| Formula | Symmetry | experimental value | Method | Result |
|---|---|---|---|---|
| rock-salt manganous sulfide | - | volume = 17.82 Å³/atom (diffraction) | optB86b-vdW | volume 16 Å³/atom |
| quartz-type gallium(III) arsenate | - | - | BLYP | bulk modulus 34 GPa |
| Ba4B11O20F | Cmc21 | - | optB88-vdW | formation energy -2.9 eV/atom |
| InKSe2 | C2/c, no. 15 | InKSe2 (C2/c): band gap = 2.71 eV (film, UV/visible spectroscopy) | B3LYP | theoretical least direct gap 2.58 eV |